Crystal & Symmetry & Case & Theory & Remark & Volume [Å³ per atom] & lab value \\
\hline
B1 GeC & - & -1.5% (001) biaxial strain & GFN1-xTB (tight binding) & - & 10 & - \\
Co$_3$Ge$_2$ & #187 & +0.75% axial strain in the [0001] direction & PBEsol & - & 13 & - \\
Fe$_3$Mn & #166 & - & MACE-MPA-0 (machine-learned potential) & - & 11 & - \\
half-Heusler ZrCoBi & - & - & PBE & - & 20 & - \\
YLuTa2O8 & C2 & -1.2% biaxial strain in the (001) plane & MACE-MPA-0 (machine-learned potential) & - & 12 & - \\
MnCo$_3$ & #221 & - & PBEsol & - & 10 & - \\
NbMoS$_2$Se$_2$ & #156 & - & optB88-vdW & - & 21 & - \\
wurtzite GaSb & #186 & - & LAK & - & 31 & - \\
MoB & #141 & +2% (100) biaxial strain & r²SCAN & - & 11 & unstrained MoB (I41/amd): volume 10.23 Å³/atom (diffraction) \\
Cd$_5$Hg$_2$SeTe$_6$ & #44 & +3% (001) biaxial strain & Stillinger-Weber (force field) & - & 34 & - \\
MnSe & #194 & pressure: 8 GPa & PBEsol & not the ground state & 15 & MnSe (P63mc) at ambient pressure: volume 24.70 Å³/atom (diffraction) \\
BaAl$_2$ZrO$_6$ & #123 & - & PBEsol & - & 10 & - \\
Ge$_5$Se$_2$Te$_3$ & #166 & pressure: 1 GPa & PBEsol & - & 24 & - \\
PbSi$_4$C$_5$ & #119 & - & PBEsol & - & 12 & - \\
PtGe & #221 & - & PBE & - & 16 & PtGe (Pnma): volume 16.14 Å³/atom (diffraction) \\
W$_3$MoS$_2$Se$_6$ & #156 & -1% axial strain in the [1$\bar{1}$00] direction & rev-vdW-DF2 & - & 20 & - \\